IrPtNiSi3 (space group #160), on the lattice of CoPtNiSi3 by optB88-vdW → computed band gap 0.00 eV
LaNi2P2 (space group #139) by LDA → computed band gap 0.00 eV [experimental value: band gap 0 eV (a metal, no gap)]